Computed values

Ag₂AlGaTe₄ in I-4, #82 was studied in MACE-MPA-0 (machine-learned potential), where its atomic volume equals 31.7 Å³/atom.

Within r2SCAN, Na2Bi2SO3 in Imm2 is found to have an atomic volume of 20.1 Å³/atom.

Within PBE, beta-MoSi₂ is found to have an atomic volume of 13.6 Å³/atom. In experiments on MoSi2 (I4/mmm), the volume is 13.42 Å³/atom (diffraction).

HfNI in R-3m was studied in SevenNet-0+D3(BJ) (machine-learned potential), where its atomic volume equals 20.2 Å³/atom.

Si₃C in R3m, #160 was studied in Tersoff (force field), where its atomic volume equals 14.5 Å³/atom.

Ti2TaPd3Ge3 in Amm2 was studied in PBE, where its atomic volume equals 16.0 Å³/atom.

PbSn3O4 in P4mm was studied in PBE+D3(BJ), where its atomic volume equals 18.2 Å³/atom.

Within PBE, rhombohedral LaCoO₃ is found to have an atomic volume of 11.3 Å³/atom. When LaCoO3 (Pm-3m) is measured, the volume is 11.15 Å³/atom (diffraction).

Within PBE, Cu₂BrCl in Cm, #8 is found to have an atomic volume of 21.7 Å³/atom.

Within SevenNet-0+D3(BJ) (machine-learned potential), Mg5ZnO6 in C2/m is found to have an atomic volume of 9.4 Å³/atom.

Hf2Zr3SiCN3 in Imm2 was studied in PET-MAD-S 1.6 (machine-learned potential), where its atomic volume equals 13.6 Å³/atom.

Rb₂SbCl₆ in Fm-3m, #225 was studied in r2SCAN+rVV10, where its atomic volume equals 28.2 Å³/atom. As measured, it has a volume of 28.96 Å³/atom (293 K, diffraction).

Within PBE+D3(BJ), BiSbSe₃ in R3m, #160 is found to have an atomic volume of 27.1 Å³/atom.

Within PBEsol, MgZnAl₄O₈ in F-43m, #216 is found to have an atomic volume of 9.6 Å³/atom.

Within MEAM (force field), FeCo3 in Fm-3m is found to have an atomic volume of 11.3 Å³/atom.

AlGa₃PBi₂Sb in Cm, #8 was studied in PET-MAD-S 1.6 (machine-learned potential), where its atomic volume equals 28.0 Å³/atom.

Within MACE-MPA-0+D3(BJ) (machine-learned potential), CsCNS in Pnma is found to have an atomic volume of 26.2 Å³/atom. Experimentally, CsCNS (Pnma) has a volume of 26.31 Å³/atom (diffraction).

Within LDA, Bi₂Te₃ in R-3m, #166 is found to have an atomic volume of 33.2 Å³/atom. When it is measured, the volume is 33.87 Å³/atom (diffraction).

Within PET-OMat-S (machine-learned potential), orthorhombic MgSiN2 in Pna21 is found to have an atomic volume of 10.9 Å³/atom.

Within PBEsol, Pt₄Pd in C2/m, #12 is found to have an atomic volume of 14.9 Å³/atom.

B11 TiCu was studied in PW91, where its atomic volume equals 14.3 Å³/atom. Experiment gives TiCu (P4/nmm) a volume of 14.22 Å³/atom (diffraction).

Within PBEsol+D3(BJ), ZnTe is found to have an atomic volume of 27.8 Å³/atom. As measured, it has a volume of 28.22 Å³/atom (diffraction).

Pb₄SSe₃ in C2/m, #12 was studied in GFN1-xTB (tight binding), where its atomic volume equals 25.2 Å³/atom.

SiSn in P6₃mc, #186 was studied in PET-OMAD-S (machine-learned potential), where its atomic volume equals 26.9 Å³/atom.

Within GFN1-xTB (tight binding), InGa₂Al₃As₄P₂ in P1, #1 is found to have an atomic volume of 22.7 Å³/atom.

AuInSn in C2/m was studied in r2SCAN, where its atomic volume equals 23.9 Å³/atom.

Na₂TaNbO₆ in P4/mmm, #123 was studied in PBEsol, where its atomic volume equals 12.3 Å³/atom.

Within PBE, KSb in P2₁/c, #14 is found to have an atomic volume of 39.8 Å³/atom. Experimentally, it has a volume of 37.39 Å³/atom (diffraction).

Within MACE-MPA-0+D3(BJ) (machine-learned potential), CaGa4O7 in C2/c is found to have an atomic volume of 13.8 Å³/atom. Measurements on CaGa4O7 (C2/c) find a volume of 13.36 Å³/atom (diffraction).

Within PET-OMAD-S (machine-learned potential), Ca₄SiIBr₃ in P-43m, #215 is found to have an atomic volume of 36.8 Å³/atom.

Within rigid-ion Morse (force field), Ge₂SnSiO₈ in Pmmm, #47 is found to have an atomic volume of 9.7 Å³/atom.

Within PBEsol, corundum-type In2O3 in R-3c is found to have an atomic volume of 12.8 Å³/atom. In experiments on it, the volume is 12.61 Å³/atom (diffraction).